Computed values

According to DFT-PBE, orthorhombic Cu₂SrSiSe₄ (#23) has a volume of 24 Å³ per atom.

At the r2SCAN+rVV10 level, LiAlH4 (P21/c) shows a volume of 8 Å³ per atom.

According to DFT-r2SCAN, KNa2Li(SO4)2 (P3) has a volume of 13 Å³ per atom.

At the DFT-r2SCAN level, rhombohedral SrS₂H₂ (#166) shows a volume of 22 Å³ per atom.

According to DFT-r2SCAN, rutile-type ZrO₂ has a volume of 13 Å³ per atom. Measurements on ZrO2 (P21/c) find a volume of 11.73 Å³/atom (298 K, diffraction).

At the r2SCAN+rVV10 level, Rb4CdSb2 (R-3m) shows a volume of 49 Å³ per atom.

At the r2SCAN+D4 level, tetragonal NdOBr (#129) shows a volume of 21 Å³ per atom. Measurements on it find a volume of 20.49 Å³/atom (diffraction).

At the r2SCAN+rVV10 level, monoclinic Sn₂BaS₃ (#8) shows a volume of 27 Å³ per atom. When Sn2BaS3 (P21/m) is measured, the volume is 26.70 Å³/atom (diffraction).

At the DFT-r2SCAN level, cubic AlRuNaH₆ (#216) shows a volume of 8 Å³ per atom.

At the r2SCAN+rVV10 level, tetragonal LaSbTe (#129) shows a volume of 31 Å³ per atom.

At the r2SCAN+rVV10 level, trigonal Zn₂MgAs₂ (#164) shows a volume of 19 Å³ per atom.

According to DFT-HSE06, double perovskite TaLuBa₂O₆ has a volume of 15 Å³ per atom.

According to DFT-r2SCAN, orthorhombic Tl₃Hg₂TmNa₂ (#63) has a volume of 26 Å³ per atom.

According to r2SCAN+rVV10, monoclinic ThCN (#12) has a volume of 17 Å³ per atom.

According to DFT-r2SCAN, monoclinic RhRuP₂ (#11) has a volume of 14 Å³ per atom.

At the DFT-r2SCAN level, tetragonal K₂TeI₄ (#123) shows a volume of 46 Å³ per atom.

According to DFT-r2SCAN, Pb(HCO2)2 (P21/c) has a volume of 13 Å³ per atom.

According to DFT-r2SCAN, trigonal Bi₄Pd₃K (#164) has a volume of 27 Å³ per atom.

At the DFT-r2SCAN level, monoclinic K₃H₅P₄O₁₄ (#15) shows a volume of 13 Å³ per atom. When it is measured, the volume is 12.66 Å³/atom (diffraction).

According to DFT-r2SCAN, orthorhombic BaPbC₂O₆ (#25) has a volume of 13 Å³ per atom.

At the DFT-r2SCAN level, monoclinic MoNbRbO₆ (#3) shows a volume of 14 Å³ per atom.

According to DFT-r2SCAN, cubic Ca₇K (#225) has a volume of 45 Å³ per atom.

According to DFT-r2SCAN, orthorhombic InTe (#36) has a volume of 38 Å³ per atom. In the lab, InTe (Fm-3m) shows a volume of 29.22 Å³/atom (diffraction).

According to DFT-r2SCAN, rhombohedral BiNa₂SbO₆ (#146) has a volume of 14 Å³ per atom.

According to r2SCAN+rVV10, NaCl-type SnS has a volume of 24 Å³ per atom. In the lab, SnS (Fm-3m) shows a volume of 24.39 Å³/atom (diffraction).

At the r2SCAN+D4 level, monoclinic NbTaO₅ (#8) shows a volume of 14 Å³ per atom.

According to r2SCAN+rVV10, ThSnI6 (P-31c) has a volume of 43 Å³ per atom.

According to DFT-r2SCAN, Rb3OCl (R-3c) has a volume of 31 Å³ per atom.

According to DFT-r2SCAN, cubic FeScCaH₆ (#216) has a volume of 8 Å³ per atom.

At the DFT-PBE level, cubic Rh₄AcCa (#216) shows a volume of 19 Å³ per atom.

At the DFT-r2SCAN level, Sr2PdH6 (Fm-3m) (no spin) shows a volume of 12 Å³ per atom.

According to DFT-r2SCAN, tetragonal Pd₂BaP₂ (#123) has a volume of 21 Å³ per atom.